BaBeF4 (Pnma): theory against experiment

Volume: expt.: 13.59 Å³/atom (diffraction); 13.86 Å³/atom (diffraction) | calculated: r2SCAN+rVV10 13.44 Å³/atom; r2SCAN 13.7 Å³/atom; PBE0 13.96 Å³/atom